Simulation summary

compound  space group  case  method  result  experiment
Cr2Ge4O14Pb3  P1, no. 1  -  PBE+U  a 4.894 Å; cell length b 8.482 Å; c 8.947 Å  -
Fe2MnNi9  P-3m1, no. 164  +0.75% isotropic strain within the (0001) plane  PBEsol  a 4.979 Å; c 6.032 Å; ρ 8.911 g/cm3; average nearest-neighbour interatomic distance 2.462 Å; shortest Fe nearest-neighbour distance 2.463 Å; longest Fe bond length in the first coordination shell 2.490 Å  -
O8ScSi2Ta  I-4m2, no. 119  +1.5% isotropic strain within the (110) plane  PBEsol  a 6.484 Å; c 6.005 Å; ρ 5.397 g/cm3; average nearest-neighbour interatomic distance 1.711 Å; shortest Si nearest-neighbour distance 1.639 Å; longest Si bond length in the first coordination shell 1.639 Å  -
Ge7Pb  P3m1, no. 156  +2% uniaxial strain parallel to [0001]  PBE  a 4.153 Å; c 14.13 Å; ρ 5.629 g/cm3; average nearest-neighbour interatomic distance 2.552 Å; shortest Pb nearest-neighbour distance 2.688 Å; longest Pb bond length in the first coordination shell 2.796 Å  -
GaInO7Zn4  P63/mmc, no. 194  -  PBE  a 3.330 Å; c 33.37 Å; ρ 5.783 g/cm3; average nearest-neighbour interatomic distance 2.001 Å; shortest Zn nearest-neighbour distance 1.988 Å; longest Zn bond length in the first coordination shell 2.023 Å  a = 3.285, c = 32.906 Å (single crystal, single-crystal XRD)
spinel-type Al2HgSe4  -  -  PBE  a 11.00 Å; ρ 5.693 g/cm3; average nearest-neighbour interatomic distance 2.607 Å  a = 10.78 Å (diffraction), density 6.06 g/cm³ (spinel, metastable high-pressure phase, X-ray density)
GaInN4Sc2  R3m, no. 160  +1.5% isotropic strain within the (0001) plane  PBE  a 3.488 Å; c 33.22 Å; ρ 4.705 g/cm3; average nearest-neighbour interatomic distance 2.078 Å; shortest Ga nearest-neighbour distance 1.951 Å; longest Ga bond length in the first coordination shell 2.098 Å  -
TaNb2V2N5  R3m  at 4 GPa  PBE  a 3.030 Å; c 37.21 Å; ρ 9.067 g/cm3; average nearest-neighbour interatomic distance 2.129 Å; shortest Ta nearest-neighbour distance 2.165 Å; longest Ta bond length in the first coordination shell 2.166 Å  -
BiF6Tl3  Fm-3m, no. 225  at 0.5 gigapascals  PBE  a 9.762 Å; ρ 6.684 g/cm3; average nearest-neighbour interatomic distance 2.537 Å; shortest Bi nearest-neighbour distance 2.263 Å; longest Bi bond length in the first coordination shell 2.263 Å; relative change in volume ΔV/V0 -1.628 %  -
Sr2CuO3 (distrontium cuprate)  Immm, no. 71  -1.5% uniaxial strain parallel to [010]  r2SCAN  a 3.526 Å; cell length b 3.873 Å; c 12.70 Å; ρ 5.492 g/cm3; average nearest-neighbour interatomic distance 2.140 Å; shortest Cu nearest-neighbour distance 1.937 Å  Sr2CuO3 (Immm): a = 3.503, b = 3.916, c = 12.716 Å (diffraction, on the paper's own axes)
C4HfSi3  P3m1, no. 156  -  r2SCAN  a 3.179 Å; c 21.29 Å; ρ 5.540 g/cm3; average nearest-neighbour interatomic distance 1.931 Å; shortest C nearest-neighbour distance 1.871 Å; longest C bond length in the first coordination shell 2.173 Å  -
AlAsFeMn  P21, no. 4  +2% uniaxial strain parallel to [100]  PBEsol  a 4.717 Å; cell length b 4.624 Å; c 4.652 Å; ρ 6.969 g/cm3; average nearest-neighbour interatomic distance 2.353 Å; shortest Mn nearest-neighbour distance 2.361 Å  -
ErLa4V5  P4/mmm, no. 123  -  PBE  a 3.702 Å; c 18.48 Å  -
In2NP  R-3m  -  PBEsol  a 3.526 Å; c 18.23 Å; ρ 6.969 g/cm3; average nearest-neighbour interatomic distance 2.481 Å  -
Fe6Ge2Si3Sn  P3m1, no. 156  +2.4% uniaxial strain parallel to [0001]  PBEsol  a 4.959 Å; c 7.738 Å; ρ 6.886 g/cm3; average nearest-neighbour interatomic distance 2.404 Å; shortest Fe nearest-neighbour distance 2.376 Å; longest Fe bond length in the first coordination shell 2.497 Å  -
GeLi8O8Si  Amm2, no. 38  +1.6% uniaxial strain parallel to [010]  PBEsol  a 5.937 Å; cell length b 7.790 Å; c 7.286 Å; ρ 2.801 g/cm3; average nearest-neighbour interatomic distance 1.813 Å; shortest Si nearest-neighbour distance 1.655 Å  -